DFT results

| compound | symmetry | system | measured | method | remark | result |
|---|---|---|---|---|---|---|
| Mo₆PtAl | #200 | - | - | DFT-PBE | - | electronic DOS in a window of about ±0.2 eV centered on the Fermi energy 0.517 states/eV per atom |
| 4H-SiC | #186 | - | SiC (cubic, F-43m): smallest direct gap = 6.0 eV (300 K) | PBEsol0 | - | computed minimum vertical band gap 5.098 eV |
| Na₂PbO₂ | #15 | - | - | DFT (r2SCAN) | - | V/N 19 Å³/atom |
| scheelite-type YVO₄ | #88 | - | - | DFT (r2SCAN) | doubtful: it includes the strain energy of another functional's geometry | formation enthalpy -3.3 eV/atom |
| ordered Zn₀.₅Hg₀.₅Te | #160 | +2% biaxial strain parallel to (0001), zero out-of-plane strain | - | PET-OMAD-S (machine-learned potential) | - | lowest q = 0 optical phonon frequency ν_opt (minus sign if imaginary) 28.00 cm⁻¹ |
| MnI2 | C2/m | +2.4% uniaxial strain along [010] | - | rev-vdW-DF2 | - | maximum first-shell bond length around manganese 2.899 Å; strain averaged over the two transverse directions -0.632 % |
| CuAu-ordered CuInS₂ | #115 | under uniaxial strain of -1% in the [100] direction | unstrained CuInS2 (I-42d): volume = 21.20 Å³/atom (diffraction) | DFT (r2SCAN) | - | V/N 21 Å³/atom |
| ordered Bi₂S₁.₅Te₁.₅ | #160 | -0.5% equibiaxial strain in (0001) | - | PBE+D3(BJ) | - | cell parameter a 4.166 Å; c-axis length 58.01 Å; crystallographic density D_x 7.513 g/cm^3; average distance from each atom to its closest neighbor 2.949 Å; shortest S–neighbor distance in the first coordination shell 2.769 Å; maximum first-shell bond length around sulfur 3.000 Å |
| Ti₄NbN₅ | #166 | - | - | SevenNet-0 (machine-learned potential) | - | formation enthalpy -1.6 eV/atom |
| Cd2STe | P3m1 | +1.5% biaxial strain in the (0001) plane, other dimensions held | - | PET-OMAD-S (machine-learned potential) | - | strain energy per atom 4.201 meV/atom; mean in-plane stress (negative in compression) 1.483 GPa |
| B7N6As | I-4m2 | - | - | SevenNet-l3i5 (machine-learned potential) | doubtful: it relaxed to a cell whose proportions differ from the given one's by over 8% | lowest q = 0 optical phonon frequency ν_opt (minus sign if imaginary) 120.2 cm⁻¹ |
| BiYO₃ | #25 | - | - | PBE+D3(BJ) | doubtful | electron effective mass m* 0.98 mₑ |
| MnS | R-3m | - | MnS (α, Fm-3m): density = 3.99 g/cm³ (pycnometry) | DFT-PBEsol | - | cell parameter a 3.573 Å; c-axis length 8.653 Å; crystallographic density D_x 4.530 g/cm^3; average distance from each atom to its closest neighbor 2.517 Å |
| PbC₃ | #115 | - | - | DFT-PBE | - | V/N 12 Å³/atom |
| SnMoS₂Se₂ | #156 | - | - | PBE+D3(BJ) | - | cell parameter a 3.431 Å; c-axis length 12.18 Å; crystallographic density D_x 5.842 g/cm^3; average distance from each atom to its closest neighbor 2.552 Å; shortest S–neighbor distance in the first coordination shell 2.461 Å; maximum first-shell bond length around sulfur 2.565 Å |
| ScBiFe₂O₆ | #146 | - | - | PET-OMat-S (machine-learned potential) | - | V/N 12 Å³/atom |
| 3R-MoS₂ | - | under uniaxial strain of +1.6% in the [112̄0] direction | - | PET-OMAD-S+D3(BJ) (machine-learned potential) | - | strain energy per atom 2.728 meV/atom; σ_uniaxial (tensile > 0) 3.431 GPa |
| Co2PtNiP2 | P-62m | - | - | DFT (r2SCAN) | - | electronic DOS in a window of about ±0.4 eV centered on the Fermi energy 0.479 states/eV per atom |
| MoSSe | - | ultrathin sheet | - | DFT-PBE | - | computed minimum vertical band gap 1.568 eV |
| ordered HgHf₀.₅Zr₀.₅Si | #164 | - | - | DFT-PBEsol | - | formation enthalpy -0.4 eV/atom |
| MoNi | #123 | +0.8% equibiaxial strain in (001) | - | DFT-PBEsol | without LO-TO splitting | highest Γ-point phonon frequency 240 cm⁻¹ |
| ordered In₀.₈Ga₀.₂As₀.₄Sb₀.₆ | #160 | - | - | DFT (LDA) | - | formation enthalpy -0.1 eV/atom |
| B2 AuZn | #221 | sheared by +3% between the [001] and [110] axes | - | DFT-PBE | - | lowest q = 0 optical phonon frequency ν_opt (minus sign if imaginary) 115.5 cm⁻¹ |
| TaWReP3 | Cm | - | - | LAK | - | electronic DOS in a window of about ±0.2 eV centered on the Fermi energy 0.364 states/eV per atom |